With DFT (PBEsol), we obtain for Mg2Zn3Se3Te2 (space group R3m) a V/N of 26.2 Å³ per atom.
With DFT (r2SCAN), we obtain for RbTaSCl4 (space group C2) (ε_biax = +1% in the (010) plane) a strain energy of 0.361 meV/atom and a mean in-plane stress σ_∥ (positive = tensile) of 0.196 GPa.
Calculations on AgPdO2 (space group Pmmm) with hybrid DFT (HSE06) (remark: doubtful: it includes the strain energy of another functional's geometry) yield a formation energy from the elements of -0.22 eV per atom.
With GW (G₀W₀@PBEsol), we obtain for TlCdRhCl6 (space group P312) (ε_biax = +1% in the (10-10) plane) a calculated energy band gap of 3.24 eV.
With DFT (r2SCAN), we obtain for hafnium zirconate (space group Pmn21) (uniaxial [100] strain of -1.5%) (remark: without LO-TO splitting) a highest optical phonon frequency at Γ of 702 1/cm.
With hybrid DFT (HSE06), we obtain for InB3As4 (space group P-4m2) a calculated direct gap E_g,dir of 0.717 eV.
With SevenNet-l3i5 (machine-learned potential), we obtain for Ba3La4O9 (space group R32) a lowest q = 0 optical phonon frequency ν_opt (minus sign if imaginary) of -27.76 1/cm.
Calculations on CaMgSe2 (space group P4/mmm) (ε_biax = -1% in the (100) plane) with DFT (PBEsol) yield a V/N of 22.6 Å³ per atom.
Calculations on YNiZn4 (space group R3m) with DFT (PBEsol) yield a V/N of 15.3 Å³ per atom.
Calculations on NiPt2B3 (space group C2/m) with PET-OMat-S (machine-learned potential) yield a V/N of 10.9 Å³ per atom.
Calculations on MgLaNi2P2 (space group P-3m1) with DFT (r2SCAN) yield a formation energy from the elements of -0.96 eV per atom.
Calculations on delta-yttrium(II) hydride (space group Fm-3m) with DFT (PBEsol) yield a V/N of 11.4 Å³ per atom. Measurements on it find a volume of 12.02 Å³/atom (diffraction).